Simulation summary

NbMo in Cmmm, (010) surface, 18.2 Å film; DFT-PBEsol; nearest-neighbor distance averaged over all atoms: 2.727 angstrom; film thickness (nucleus to nucleus): 15.92 angstrom; separation of the closest pair of atoms: 2.655 angstrom
AuAg in Pmmn, (010) surface, 8.1 Å film; EAM (force field); surface energy: 1.03 J/m2
AuPd(11-20) surface in P-6m2, 7.0 Å thick film; DFT-PBEsol; nearest-neighbor distance averaged over all atoms: 2.690 angstrom; film thickness (nucleus to nucleus): 5.529 angstrom; separation of the closest pair of atoms: 2.620 angstrom
Cd10Se8TeS in C222; DFT-PBE; V/N: 30.0 Å³/atom
ordered Ge0.5Si0.5O2 in P21/c; rigid-ion Morse (force field); V/N: 8.9 Å³/atom
MgO6V2(010) surface in C2/m, 5.2 Å thick film; DFT-PBEsol; valence band maximum below the vacuum level: 7.64 eV
MoTa(100) surface in Cmmm, 8.1 Å thick film; DFT-PBE; surface energy: 3.14 J/m2
AlO3Y in P3m1, N-for-O substitution (next to 1 Al), 8.33% N-doped; DFT-PBE; total spin magnetic moment of the cell: 1 μB; largest atomic spin magnetic moment: 0.506 μB
HfS5SeSn2 in Cm, atomically thin sheet, thickness of 2 layers; r2SCAN+D3(BJ); computed Eg^dir: 1.579 eV
In4N2PSb in P1, neutral N vacancy defect (site 1 of 2), 32-atom simulation cell, with respect to the elemental phases; DFT-r2SCAN; energy of formation: -1.15 eV
Al2O3 in R3m, neutral O vacancy (site 1 of 3), 35-atom cell, O-rich; DFT (LDA) (remark: doubtful: it includes the strain energy of another functional's geometry); energy of formation: 6.21 eV
ordered ZrNCl0.5Br0.5 in R3m; DFT (LDA); lowest Γ-point phonon frequency excluding acoustic modes (imaginary reported as negative): 100.3 cm⁻¹
ZrWC2 in P-6m2, (11-20) surface, 7.6 Å film; DFT-PBEsol; surface energy: 2.71 J/m2
ordered Sn0.5Ge1.5SiN4 in C2, neutral Sn interstitial, 28-atom simulation cell, with respect to the elemental phases; DFT-PBEsol; energy of formation: 7.03 eV
hcp Mg in P63/mmc, Ag substituting for Mg, 1 in 36; SCAN; mean density of states in a window of roughly ±0.4 eV centred on EF: 0.355 states/eV per atom
Ga2AlPAs2 in I-4m2; DFT-PBEsol; computed max. energy gap near EF: 1.258 eV; computed electronic gap between occupied and empty levels: 1.258 eV
BrClTi(100) surface in P4/nmm, 4.6 Å thick film; DFT-PBE; nearest-neighbor distance averaged over all atoms: 2.573 angstrom; film thickness (nucleus to nucleus): 2.816 angstrom; separation of the closest pair of atoms: 2.527 angstrom
Heusler InMnNi2, neutral In antisite on the Ni site, 32-atom simulation cell, with respect to the elemental phases; DFT-r2SCAN (remark: doubtful: it includes the strain energy of another functional's geometry); energy of formation: 1.43 eV
LaNbO8Si2 in I-4m2; DFT-r2SCAN; isotropic shear modulus μ (Hill approximation): 69.45 GPa; aggregate Young's modulus Y (VRH): 185.6 GPa; C11: 341.4 GPa; C12: 51.25 GPa; C13: 126.1 GPa; C33: 449.3 GPa
ordered InP0.5As0.5(11-20) surface in R3m, 8.6 Å thick film; DFT-PBE; surface energy: 0.49 J/m2
SnGe6Si in P3m1, Ga substituting for Sn, 1 in 4; r2SCAN+rVV10 (remark: doubtful); mean density of states in a window of roughly ±0.4 eV centred on EF: 0.073 states/eV per atom
Al2GaP3 in P3m1, Pb substituting for Al (site 2 of 2), 1 in 8; DFT-PBE; lattice parameter a: 3.934 angstrom; unit-cell parameter c: 9.671 angstrom; average nearest-neighbor distance at the 4-coordinate dopant site: 2.673 angstrom; volume change per atom: 3.568 %
Co2FeNi in I-4m2; DFT-PBEsol; lattice parameter a: 3.492 angstrom; unit-cell parameter c: 6.943 angstrom
ordered Al0.75Ga0.25P0.125As0.875 in Cm; DFT-PBE; V/N: 23.2 Å³/atom
MnNiO6Ti2 in R3, neutral Mn antisite on the Ni site, 40-atom simulation cell, with respect to the elemental phases; DFT-PBE; energy of formation: -1.64 eV
Mn3Sn in P63/mmc; DFT-PBE; V/N: 13.9 Å³/atom [experiment: volume 15.77 Å³/atom (diffraction)]
Pt2AgCu3 in Amm2, (010) surface, 3.7 Å film; DFT-PBEsol; surface energy: 1.74 J/m2
ordered Sn0.75Si0.25O2 in Immm; DFT-r2SCAN (remark: doubtful); enthalpy of mixing ΔH_mix from the P42/mnm end members SnO2 and SiO2: 94.96 meV/atom
As2Mn2Sr in P-3m1, neutral As antisite on the Mn site, -1.6% biaxial strain in the (0001) plane of the ordered structure, 30-atom supercell; DFT-PBE; average outward breathing displacement of the defect's nearest neighbours: 0.082 angstrom; displacement d_max of the most displaced host atom: 0.441 angstrom
GaSc2Al3N6 in Amm2, C substituting for N (site 3 of 6), 8.33% C; DFT (LDA) (remark: doubtful); total spin magnetic moment of the cell: 0.319 μB; largest atomic spin magnetic moment: 0.048 μB
FeB in Pnma, (001) surface, 7.9 Å film; DFT-PBEsol; vacuum work function: 4.84 eV [experiment: FeB (Pnma): work function 3.6 eV]
AlGaSe4Zn in I-4; DFT-PBEsol; V/N: 23.5 Å³/atom